DFT results

As2 B1 Cs1 O8 Zn1 (P1̄) was studied in LDA, where its ΔE_f equals -1.95 eV/atom. Cs2PbSnI3Cl3 (Pmmm) was studied in PET-OMat-S (machine-learned potential), where its ΔE_f equals -1.35 eV/atom. Within rSCAN, Cs2 Nb1 O6 Sb1 (Fm3̄m) (remark: doubtful: it includes the strain energy of another functional's geometry) is found to have a ΔE_f of -1.97 eV/atom. Within r2SCAN, Au1 Cu1 Sn2 (P6̄m2) (remark: doubtful: it includes the strain energy of another functional's geometry) is found to have a ΔE_f of -0.07 eV/atom. Within LDA, 4H-silicon carbide (remark: doubtful: it includes the strain energy of another functional's geometry) is found to have a ΔE_f of -0.24 eV/atom. Experiment gives it a formation enthalpy of -66.6 kJ/mol, or -0.345 eV/atom (4H). Within PET-OMAD-S (machine-learned potential), L12 HfAl3 (Pm-3m) is found to have a ΔE_f of -0.37 eV/atom. Measurements on HfAl3 (I4/mmm) find a formation enthalpy of -148 kJ/mol (give or take 0.021, at 300 K, by direct drop calorimetry). Within PBE, SrCaTiRuO6 (Pmmm) is found to have a ΔE_f of -2.46 eV/atom. tetragonal dimanganese arsenide (P4/nmm) was studied in SevenNet-l3i5 (machine-learned potential), where its ΔE_f equals -0.22 eV/atom. As2 Ga5 P2 Sb1 (Imm2) was studied in r2SCAN (remark: doubtful: it includes the strain energy of another functional's geometry), where its ΔE_f equals -0.40 eV/atom. Pt2 S3 Se3 Sn1 (Cm) was studied in SCAN (remark: doubtful: it includes the strain energy of another functional's geometry), where its ΔE_f equals -0.46 eV/atom. chalcopyrite silver indium telluride was studied in WC (remark: doubtful: it includes the strain energy of another functional's geometry), where its ΔE_f equals -0.21 eV/atom. When it is measured, the formation enthalpy is -123 kJ/mol. Cd1 In1 O4 Sc1 (R3m) was studied in SevenNet-l3i5+D3(BJ) (machine-learned potential), where its ΔE_f equals -2.11 eV/atom. CoNiSi4 (C2/m) was studied in LDA, where its ΔE_f equals -0.58 eV/atom. Within PBE, O4 Ti1 V1 (P2₁/m) is found to have a ΔE_f of -2.70 eV/atom. Within RPBE, Ga1 O3 Sc1 (R3̄) (remark: doubtful: it includes the strain energy of another functional's geometry) is found to have a ΔE_f of -2.45 eV/atom. Co1 Ru1 Si2 (P4/mmm) was studied in RPBE (remark: doubtful: it includes the strain energy of another functional's geometry), where its ΔE_f equals -0.42 eV/atom. Within LDA, C1 Hf2 N1 (C2/m) is found to have a ΔE_f of -1.51 eV/atom. Within PET-OMAD-S (machine-learned potential), In1 Sn1 (C2/m) is found to have a ΔE_f of -0.01 eV/atom. Within SevenNet-l3i5 (machine-learned potential), Al1 Li1 Sr1 (P6₃/mmc) is found to have a ΔE_f of -0.06 eV/atom. Within PBE, MnVN2 (R-3m) is found to have a ΔE_f of -0.58 eV/atom. Within r²SCAN+D3(BJ), Hg1 Pb1 Te2 (R3m) is found to have a ΔE_f of -0.15 eV/atom. Within PBE+D3(BJ), 2H-WSSe is found to have a ΔE_f of -0.75 eV/atom. Ga5 N2 P1 Sb2 (Cm) was studied in LAK (remark: doubtful: it includes the strain energy of another functional's geometry), where its ΔE_f equals -0.13 eV/atom. In1 La2 Ni2 (P4/mbm) was studied in vdW-DF (remark: doubtful: it includes the strain energy of another functional's geometry), where its ΔE_f equals -0.43 eV/atom. Within r2SCAN, Mo3 S3 Se7 W2 (Cm) (remark: doubtful: it includes the strain energy of another functional's geometry) is found to have a ΔE_f of -0.78 eV/atom. Zr2GeSiO8 (I-4) was studied in RPBE (remark: doubtful: it includes the strain energy of another functional's geometry), where its ΔE_f equals -2.54 eV/atom. spinel magnesium indium oxide was studied in PBE, where its ΔE_f equals -1.80 eV/atom. Within PBEsol, As1 Bi1 Ga1 In1 (R3m) is found to have a ΔE_f of -0.07 eV/atom. Within PET-MAD-S 1.6 (machine-learned potential), rock salt sodium fluoride is found to have a ΔE_f of -2.97 eV/atom. Experiment gives it a formation enthalpy of -574 kJ/mol (298 K). Within PBEsol, Hf5 N8 Zr1 (I4̄) is found to have a ΔE_f of -1.47 eV/atom. Within PBE+D3(BJ), a sheet of Fe1 Mn2 O6 (Cmce) (1 layer) (remark: not the ground state) is found to have a ΔE_f of -1.43 eV/atom. Within MACE-MPA-0 (machine-learned potential), Bi1 Se4 Y3 (Pm3̄m) is found to have a ΔE_f of -1.31 eV/atom.